First-principles data

| Compound | Space group | Functional | Volume [Å³ per atom] | experimental value |
|---|---|---|---|---|
| B2BiO6Y | R-3 | r2SCAN | 12.4 | - |
| double hexagonal close-packed praseodymium | - | r2SCAN | 36.7 | volume 34.56 Å³/atom (diffraction) |
| O24VZr11 | P1 | r2SCAN+U | 11.7 | - |
| orthorhombic sodium tantalate | Pnma | r2SCAN | 11.7 | volume 11.74 Å³/atom (diffraction) |
| P2Ru2Yb | I4/mmm | r2SCAN | 15.6 | - |
| ytterbium aluminum borate | R32 | r2SCAN | 8.9 | volume 8.88 Å³/atom (diffraction) |
| CdMgSSe | R3m | r2SCAN+rVV10 | 25.4 | - |
| barium hexafluoroarsenate | P1 | r2SCAN+rVV10 | 14.1 | - |
| Ag2CdSnTe3S | Cm | r2SCAN+rVV10 | 30.7 | - |
| Gd2IrO6 | P212121 | r2SCAN | 13.4 | - |
| Cu2O2Se2Sr2Zn | I4/mmm | r2SCAN | 16.8 | - |
| Ag6GeF12 | R-3 | r2SCAN | 14.7 | - |
| rock-salt terbium arsenide | - | r2SCAN | 24.8 | volume 24.69 Å³/atom (diffraction) |
| tetragonal Ba2Cu3O6Y | P4/mmm | r2SCAN | 14.7 | volume 14.75 Å³/atom (diffraction) |
| BiInO6Te | P-31c | r2SCAN | 13.8 | - |
| BLaS3 | Pna21 | r2SCAN | 21.3 | - |